* SnFe2 [Cmmm]: PBEsol density of states within about 0.4 eV of the Fermi level 1.046 states/eV per atom, largest spin moment on one atom 1.750 μB
* Rb3NaH4 [Pmmm], ε_[010] = +0.5%, uniaxial: LDA mean electron mass 0.44 m_e
* ZrSi2N4 [Pm], on the lattice of GeSi2N4: PBE0@PBE calculated smallest direct gap 3.498 eV
* Pb2SeTe [P4mm], +1% strain along [001], no Poisson relaxation: MACE-MPA-0 (machine-learned potential) lowest optical phonon at the zone centre (negative if imaginary) -41.22 cm⁻¹
* FeCoPtNi [Pmmm], +1.5% biaxial strain in the (001) plane, other dimensions held: PBE net moment 1.46 μB/atom; vs experiment: unstrained Fe0.25Co0.25Ni0.25Pt0.25 (alloy, Fm-3m): saturation moment per atom = 1.464 μB (magnetization isotherm at 50 K)
* PtS [P4_2/mmc], (100)-plane biaxial strain: -1.5%: PBEsol lowest optical phonon at the zone centre (negative if imaginary) 107.6 cm⁻¹
* Zn2CaSb2 [P-3m1], under an applied pressure of 1 GPa: r2SCAN volume 25.1 Å³/atom; vs experiment: Zn2CaSb2 (P-3m1) at ambient pressure: volume = 25.50 Å³/atom (diffraction)
* PtCu3 [Pm-3m]: PBE volume 13.0 Å³/atom
* WN [P63/mmc], +3% biaxial strain in the (0001) plane, other dimensions held: PBEsol density of states within about 0.2 eV of the Fermi level 0.340 states/eV per atom, energy relative to the unstrained cell 48.94 meV/atom, mean in-plane stress, positive in tension 24.48 GPa
* ZrS2 [Fm-3m]: WC mean Fermi velocity 3.480 10⁵ m/s
* VO2 [I4/m]: PBE volume 12.3 Å³/atom; vs experiment: VO2 (P21/c): volume = 9.84 Å³/atom (diffraction)
* hcp V [P63/mmc]: r2SCAN density of states within about 0.2 eV of the Fermi level 1.693 states/eV per atom
* ZnSnO2 [P4mm]: SCAN calculated band gap 1.70 eV
* ZrHf2S6 [P-3m1], (0001)-plane biaxial strain: -2.25%: PBE+D3(BJ) strain normal to the (0001) plane 0.789 %
* Sc3InAlN5 [I4mm], +2% biaxial strain in the (110) plane: PBEsol calculated smallest direct gap 0.282 eV
* TiZrC2 [P4/mmm], on the lattice of HfZrC2: PBEsol calculated band gap 0.00 eV